Formula & Symmetry & Case & expt. & Functional & Theoretical lowest direct band-gap energy E$_{dir}$ [eV] \\
\hline
HfGe$_{4}$SiN$_{8}$ & R3m & biaxial ε$_{∥}$ = +0.8%, (10$\bar{1}$0) plane & - & HSE06@PBE & 3.008 \\
GaBNP & P-6m2 & - & - & B3LYP & 1.332 \\
CdMgSn$_{2}$O$_{6}$ & R3 & - & - & HSE06 & 3.260 \\
silicon(IV) selenide & I$\bar{4}$2d & fixed GeSe$_{2}$ cell & - & RPBE & 2.532 \\
BN & P-6m2 & started as P-6m2 & BN (hexagonal layered, P63/mmc): smallest direct gap 6.36 eV (film, 300 K, photocurrent excitation spectroscopy) & GFN1-xTB (tight binding) & 3.972 \\
Y$_{3}$AlN$_{4}$ & R$\bar{3}$m & fixed Y$_{3}$ScN$_{4}$ cell & - & r2SCAN & 1.685 \\
SiGe & R-3m & -1% biaxial strain in the (0001) plane & - & PBE0@PBE & 2.299 \\
Cs$_{4}$BiTaCl$_{12}$ & R$\bar{3}$m & biaxial ε$_{∥}$ = -0.5%, (0001) plane & - & WC & 1.066 \\
MgO & Fm-3m & +3% uniaxial strain along [111] & unstrained MgO (Fm-3m): band gap 7.8 eV & GW (G₀W₀@LDA) & 7.132 \\
dipotassium hexafluoronickelate & Fm$\bar{3}$m & fixed Rb$_{2}$NiF$_{6}$ cell & - & HSE06 & 4.193 \\
SnGeSSe$_{3}$ & P3m1 & uniaxial strain ε = +2% along [1$\bar{1}$00] & - & HSE06 & 1.152 \\
ordered Mg$_{0.5}$Cd$_{0.5}$Se & R3m & - & - & HSE06@PBE & 2.192 \\